Calculated properties

ordered Ta₀.₅Nb₀.₅C (#166), ε_biax = +2.25% in the (0001) plane, all other strains zero by DFT-PBE -> DOS near EF (about ±0.2 eV) 0.341 states/eV per atom, ⟨vF⟩ 7.275 10⁵ m/s
GaAlO₃ (#8), (001)-plane biaxial strain: -1.5% by HSE06@PBE -> calculated Eg (direct) 5.370 eV [measured: GaAlO3 (alloy, R-3c): band gap = 6.45 eV (film, XPS energy-loss onset)]
ordered ZnS₀.₅Te₀.₅ (#115) by Stillinger-Weber (force field) -> lowest optical-branch frequency at the BZ center (negative for an imaginary mode) 121.1 1/cm
NiAs-type PtSn (P63/mmc), +2% uniaxial strain along [11-20] by DFT-PBEsol -> total density of states (TDOS) at EF 0.366 states/eV per atom, ⟨vF⟩ 9.790 10⁵ m/s, total energy per atom referenced to zero strain 1.573 meV atom⁻¹, σ_uniaxial (tensile > 0) 1.259 GPa
rocksalt KI, -0.5% axial strain in the [110] direction by DFT-PBEsol -> low-frequency dielectric constant 5.4 [measured: unstrained KI (Fm-3m): static permittivity = 4.94 (at 1 MHz)]
ordered Na₀.₅Li₀.₅Ta₀.₅Nb₀.₅O₃ (#146) by DFT-PBE -> electron band mass 1.16 m0
Ca₂TiRuO₆ (#225) by SevenNet-0 (machine-learned potential) -> isotropic shear modulus μ (Hill approximation) 67.65 GPa, Hill Young's modulus EH 179.2 GPa, C11 282.3 GPa, C12 114.6 GPa, C44 58.58 GPa, Poisson's ratio (Voigt–Reuss–Hill average) 0.325
HfTaSi8C10 (Cm) by DFT-PBE -> density 5.154 g/cc, ⟨dNN⟩ 1.913 Å, a-axis lattice constant 5.453 Å, b lattice parameter 16.17 Å, cell parameter along the c axis 5.452 Å, interaxial angle β in the conventional cell 109.3 °
GeSiCSn (#156) by hybrid DFT (HSE06) -> calculated band gap 0.00 eV
α-NaAlO₂, +1% axial strain in the [1-100] direction by DFT-PBE -> mean atomic volume 9.8 A^3/atom
SiC (#8) by SCAN -> DOS near EF (about ±0.2 eV) 0.148 states/eV per atom
ordered W₀.₅Mo₀.₅N (#164), (0001)-plane biaxial strain: -0.5% by DFT-PBEsol -> a-axis lattice constant 2.817 Å, cell parameter along the c axis 5.715 Å, density 13.01 g/cc, ⟨dNN⟩ 2.163 Å, min. N–1NN distance 2.161 Å, longest N bond length in the first coordination shell 2.169 Å
In3GaAs2Sb2 (R3m), +1% uniaxial strain along [11-20] by vdW-DF-cx -> total energy per atom referenced to zero strain 0.545 meV atom⁻¹, σ_uniaxial (tensile > 0) 0.595 GPa
Pt₃Ni₃GeSi₂ (#174) by DFT-PBE -> mean atomic volume 13.3 A^3/atom
Ti₂IrPdSi₄ (#6) by DFT-PBE -> mean atomic volume 14.7 A^3/atom
Au2Mg (I4/mmm) by LAK -> DOS near EF (about ±0.2 eV) 0.298 states/eV per atom, ⟨vF⟩ 11.50 10⁵ m/s